DFT results

Q: What does r2SCAN meta-GGA give for neutral antisite hafnium on the titanium sublattice (3-fold site) in ordered Hf0.5Ti1.5C in P63/mmc, No. 194 (48-atom cell)?
A: The mean outward shift of the defect site's first shell of neighbours is 0.042 Å and the largest shift of a host atom is 0.057 Å.

Task: estimate the r2SCAN meta-GGA result for Mo2N3 (molybdenum nitride) in Cm, No. 8.
Answer: shortest distance between two atoms 1.973 Å

Task: estimate the HSE06+D3(BJ) result for P substituting for S (site 3 of 3) in Ta2WS5Se in Cm (1 in 20).
Answer: substitution energy 2.16 eV

Q: What does HISS give for the (110) surface of NaPbIrH6 (sodium lead iridium hydride) in F-43m, No. 216 (10.4 Å film) (remark: doubtful: it includes the strain energy of another functional's geometry)?
A: The surface energy is 0.24 J/m2.

Task: estimate the r2SCAN meta-GGA result for Mn substituting for Ti (next to 1 Rh, 1 Ta and 9 Ti) in Ti8Ta2Rh in P-1 (1 in 24).
Answer: lattice constant a 4.496 Å, lattice constant b 5.346 Å, lattice constant c 7.927 Å, mean distance from the doped site to its 11 nearest neighbours 2.790 Å and change in volume per atom -1.437 %

Q: What does PET-OMat-S (machine-learned potential) give for intermetallic TaPt3Ni (001) in C2/c, No. 15 (8.9 Å film)?
A: The surface energy is 1.87 J/m2.

Q: What does r2SCAN meta-GGA give for the (010) surface of Al5As3Sb2 in Cm (4.2 Å film)?
A: The surface energy is 0.59 J/m2.

Task: estimate the r2SCAN meta-GGA result for intermetallic Ta10W (001) in C2/m, No. 12 (6.2 Å film).
Answer: surface energy 3.03 J/m2

Task: estimate the r2SCAN+D3(BJ) result for neutral antisite selenium on the bismuth sublattice in Po2Bi2Se in R-3m, No. 166 (35-atom cell, from the pure elements).
Answer: defect formation energy 1.51 eV

Q: What does r2SCAN meta-GGA give for a neutral carbon interstitial defect in intermetallic Mo2CrIr5 in Amm2, No. 38 (32-atom cell)?
A: The largest shift of a host atom is 0.162 Å.

Task: estimate the HSE06 hybrid DFT result for LaAuAgGe2 (lanthanum gold silver germanide) in I-4m2, No. 119.
Answer: elastic constant C33 148.0 GPa, elastic constant C44 61.76 GPa and Poisson's ratio (Hill average) 0.276

Q: What does HSE06 hybrid DFT give for I substituting for Te in MgPtTe in F-43m (1 in 8) (remark: doubtful: it includes the strain energy of another functional's geometry)?
A: The substitution energy is 1.72 eV.

Q: What does r2SCAN+D3(BJ) give for a nanosheet of LiZnCl3 (lithium zinc chloride) in Cmc21, No. 36 (1 layer)?
A: The mean electron mass is 0.52 m_e.

Task: estimate the r2SCAN+D3(BJ)-ATM result for the (010) surface of Li2NbO3 in C2/m (13.2 Å film).
Answer: calculated band gap 0.89 eV

Q: What does r2SCAN+D3(BJ)-ATM give for Ca3Ag2F8 (calcium silver fluoride) in P2/m, No. 10?
A: The volume is 17.9 Å³/atom.

Task: estimate the DFT (PBEsol) result for the (010) surface of Ca2HfPbO6 (calcium hafnium lead oxide) in P21/c, No. 14 (8.7 Å film).
Answer: surface energy 1.22 J/m2

Q: What does HSE06 hybrid DFT give for a neutral palladium vacancy in intermetallic YPd2Al3 in P6/mmm, No. 191 (54-atom cell, from the pure elements) (remark: doubtful: it includes the strain energy of another functional's geometry)?
A: The defect formation energy is 2.86 eV.

Task: estimate the HSE06 hybrid DFT result for a neutral arsenic vacancy in MgNi4As2 (magnesium nickel arsenide) in P42/mnm, No. 136 (28-atom cell).
Answer: density of states within about 0.4 eV of the Fermi level 0.416 states/eV per atom

Q: What does HSE06 hybrid DFT give for a lithium dopant on an aluminum site in fluorite-type platinum dialuminide (1 in 16)?
A: The density of states within about 0.4 eV of the Fermi level is 0.338 states/eV per atom.

Q: What does SG4 give for the (010) surface of dithallium tritelluride (Tl2Te3) in C2/c, No. 15 (9.7 Å film)?
A: The ionization energy is 4.46 eV.

Task: estimate the HSE06 hybrid DFT result for ScZr2Al3 in Imma.
Answer: calculated band gap 0.00 eV

Task: estimate the PBE0 result for Ga5NP4 in I-4.
Answer: calculated band gap 2.97 eV

Task: estimate the DFT (PBEsol) result for a neutral nitrogen vacancy in Sr6N2BiSb in Fm-3m, No. 225 (30-atom cell) (remark: doubtful).
Answer: net spin moment of the cell 0.178 μB and largest spin moment on one atom 0.004 μB

Task: estimate the HSE06 hybrid DFT result for a neutral yttrium vacancy in YScInN3 (yttrium scandium indium nitride) in P4/nmm, No. 129 (48-atom cell, from the pure elements) (remark: doubtful: it includes the strain energy of another functional's geometry).
Answer: defect formation energy 10.87 eV

Q: What does HSE06 hybrid DFT give for Ba substituting for Sr in LiSr4B3N6 in Im-3m (1 in 16)?
A: The calculated widest gap near the Fermi level is 3.232 eV and the calculated gap between filled and empty levels is 3.232 eV.

Task: estimate the r2SCAN+rVV10 result for a nanosheet of Hf5SSe8Te in Cm, No. 8 (2 layers).
Answer: cleavage energy 0.30 J/m2

Task: estimate the DFT-LDA result for a germanium dopant on an arsenic site (next to 2 Al and 2 B) in Al3B2As5 in Cm, No. 8 (1 in 25).
Answer: calculated widest gap near the Fermi level 0.609 eV and calculated gap between filled and empty levels 0.000 eV

Task: estimate the WC result for Mg2HgZnSe4 in I-42m.
Answer: mean electron mass 0.11 m_e

Task: estimate the SCAN+rVV10 result for intermetallic ZrAu (110) in P4/mmm, No. 123 (10.7 Å film).
Answer: surface energy 1.68 J/m2

Q: What does r2SCAN meta-GGA give for the (100) surface of NaBGeO4 in I-4 (7.2 Å film)?
A: The surface energy is 0.92 J/m2.

Task: estimate the MACE-MPA-0 (machine-learned potential) result for neutral antisite gallium on the manganese sublattice in intermetallic Cr3MnGa2 in P4mm, No. 99 (24-atom cell, from the pure elements).
Answer: defect formation energy 1.24 eV

In experiments on In0.75Ga0.25P (P63mc), the band gap is 1.6 eV (nanostructure, 10 K, photoluminescence assigned to band-to-band emission).
Q: What does HSE06 hybrid DFT give for a neutral gallium vacancy in ordered In0.75Ga0.25P in Pmm2, No. 25 (32-atom cell)?
A: The calculated widest gap near the Fermi level is 1.028 eV, the calculated gap between filled and empty levels is 0.000 eV, the net spin moment of the cell is 1 μB and the largest spin moment on one atom is 0.204 μB.